First-principles data

GdBi17Sb6TeSe35 in Pm, No. 6
functional: HSE06
calculated bandgap: 1.1 eV

(0001)-oriented TiPd3Cu2 surface in P-3m1, No. 164
functional: r2SCAN
specific surface energy: 1.6 J/m2

HfZnSi in I4/mmm, No. 139
functional: r2SCAN
ΔHf: -0.5 eV/atom

Sr2AgTcO6 in P21/c, No. 14
functional: r2SCAN
density: 5.76 g/cm³
energy above the convex hull of competing phases: 17 meV atom⁻¹
cohesive energy: 5.01 eV/atom

(10-1)-oriented AgCuZnSiS4 surface in P21/c, No. 14
functional: r2SCAN
specific surface energy: 0.4 J/m2

(051)-oriented Y5Ni10Al2 surface in Imm2, No. 44, spin-unpolarized
functional: r2SCAN
specific surface energy: 1.6 J/m2

orthorhombic silicon(IV) sulfide
functional: HSE06
calculated Eg (direct): 4.26 eV

CsSc6Zr3Te12 in P-62m
functional: r²SCAN+rVV10
volume: 32 Å^3/atom

TmHfN2 in R-3m, No. 166
functional: r2SCAN
electron mean free path–resistivity product λρ_0: 11.7 10⁻¹⁶ Ω m²
resistivity–mean free path product along the most favorable axis: 10.7 10⁻¹⁶ Ω m²
ρ × λ (worst-case axis): 12.2 10⁻¹⁶ Ω m²
transport spin polarisation Pt (negative for minority spin): 0.00 %

Ir2Ge5 in C2/c, No. 15
functional: r2SCAN
density: 10.50 g/cm³
energy above the convex hull of competing phases: 80 meV atom⁻¹
cohesive energy: 4.95 eV/atom
density of states at the Fermi energy: 0.31 per eV per atom

BaCo2(AsO4)2 in R-3, neutral O vacancy
functional: r2SCAN
change in net magnetic moment per vacancy: 0.00 μB

Pd3Pt3SiBi2 in P-62m, (10-10) surface, slab: large
functional: learned potential, on a structure that it relaxed and DFT didn't
ΔE_O* (MLFF energy and relaxation, not DFT-relaxed): 1.90 eV
adsorption energy of OH predicted by a machine-learned interatomic potential on its own optimized structure, with no DFT optimization: 0.59 eV
adsorption energy difference (O minus OH) from a machine-learning interatomic potential at its own optimized geometry without DFT reoptimization: 1.31 eV

Hf5Te4 in I4/m, No. 87
functional: r2SCAN
ΔHf: -0.7 eV/atom

(001)-oriented Ta2Fe3Co4Pd9 surface in P4/mmm, No. 123
functional: r2SCAN
specific surface energy: 1.5 J/m2

Rb5Gd2Sc3O10 in C2/m, No. 12
functional: r²SCAN+rVV10
volume: 16 Å^3/atom

Mg2Al2Te2S3 in P-3m1, No. 164, lithium on the magnesium site (Li_Mg)
functional: r²SCAN+rVV10, against HSE06's band edges
acceptor level position above Ev: 0.46 eV
deepest defect transition level, from the nearer of the VBM and CBM: 0.46 eV
photon energy at the acceptor emission maximum: 1.84 eV
classical energy barrier to non-radiative capture at the defect: 1.28 eV

CuIn5S8 in F-43m, No. 216
functional: HSE06
calculated Eg (direct): 1.16 eV
calculated band gap with SOC: 1.08 eV
measured: CuIn5S8 (alloy, Fd-3m): smallest direct gap 1.62 eV (300 K, photoresponse edge of a surface barrier), band gap 1.28 eV (300 K, photoresponse edge of a surface barrier)

Ni(HCO3)2 in Pbca, No. 61
functional: r²SCAN+U
density: 2.81 g/cm³
energy above the convex hull of competing phases: 45 meV atom⁻¹

Nb6O13 in C2/m
functional: r2SCAN
ΔHf: -2.8 eV/atom

KSiTe in Fm-3, (111) surface
functional: r²SCAN+rVV10
specific surface energy: 0.3 J/m2

MnAlSi in I4mm, No. 107
functional: r2SCAN
calculated Eg (direct): 1.13 eV

ScCu2Si2 in I4/mmm, No. 139
functional: r2SCAN
volume: 14 Å^3/atom

LaFe3Si2 in P6/mmm, No. 191
functional: r2SCAN
maximum local magnetic moment: 2.43 μB
Js: 0.00 T
magnitude of the spin polarization at the Fermi level: 0.00 %
energy by which FM order is favored over the best competing order: -95 meV per magnetic atom

Sr2MgTeO6 in R-3, No. 148
functional: r2SCAN
total magnetic moment per atom: 0.0 Bohr magnetons per atom